Computed values

Crystal  Space group  Case  observed  Theory  Cell volume per atom [A^3/atom]
tantala  Pmmn, #59  at 10 GPa  Ta2O5 (Pmmm) at ambient pressure: volume = 12.73 Å³/atom (diffraction)  BEEF-vdW  14